First-principles data

## intermetallic ScTi3 [Pmmn, #59], (001) surface plane, 10.4 Å thin film
HISS results
calculated band gap: 0.00 eV

## zircon-type ScVO4
PBEsol results
volume per atom: 11.6 Å³ per atom
observed: volume = 11.79 Å³/atom (296 K, diffraction)

## In4PAs3 [R-3m, #166], (10-10) surface plane, 5.7 Å thin film
SG4 results
density of electronic states g(E) within roughly 0.2 eV on either side of the Fermi level: 0.303 states/eV per atom

## K3RbGe2I8 [Amm2, #38]
HSE06 results
average bond length from K to its 9 closest atoms: 3.955 Å

## Chevrel-phase Mo3Te4, Ag atom occupying a Mo lattice site, 1 of 12 replaced
r²SCAN results
lattice constant a: 10.52 Å
lattice parameter c: 11.74 Å
average distance from the dopant site to its 9 nearest neighbors: 2.898 Å
relative change in volume per atom: -0.640 %

## cesium lithium chloride (CsLiCl2) [P4/nmm, #129]
PBEsol results
volume per atom: 27.4 Å³ per atom

## intermetallic MgAu2AgAl2 [P-3m1, #164], (10-10) surface plane, 11.6 Å thin film
N12 results
remark: doubtful
density of electronic states g(E) within roughly 0.2 eV on either side of the Fermi level: 0.302 states/eV per atom

## scandium carbide (Sc4C3) [I-43d, #220], Se atom occupying a C lattice site, 1 of 12 replaced
N12 results
calculated maximum gap around the Fermi energy: 0.215 eV
calculated electronic gap between occupied and empty levels: 0.000 eV